DFT results

When YAlO3 (orthorhombic distorted perovskite (Pbnm), Pnma) is measured, the electronic permittivity is 3.7 (single crystal, along c, 300 K, spectroscopic ellipsometry). Calculations on YAlO3 (yttrium orthoaluminate) [Pbcm] with r2SCANh yield a high-frequency dielectric constant ε∞ of 3.77, a frequency of the lowest Γ-point optical mode of 60 cm⁻¹ and a frequency of the highest optical mode at the Γ point (LO–TO splitting included) of 792 cm⁻¹.

With r2SCAN, we obtain for Sr2ZrSnSi2O10 [P-1] a high-frequency dielectric constant ε∞ of 3.31, a frequency of the lowest Γ-point optical mode of 49 cm⁻¹ and a frequency of the highest optical mode at the Γ point (LO–TO splitting included) of 984 cm⁻¹.

When LaTaO4 (monoclinic P21/c) is measured, the electronic permittivity is 4.63 (ceramic, 300 K, infrared reflectivity fit). With r2SCAN, we obtain for LaTaO4 (lanthanum tantalate) [C2/c] a high-frequency dielectric constant ε∞ of 4.32, a frequency of the lowest Γ-point optical mode of 100 cm⁻¹ and a frequency of the highest optical mode at the Γ point (LO–TO splitting included) of 814 cm⁻¹.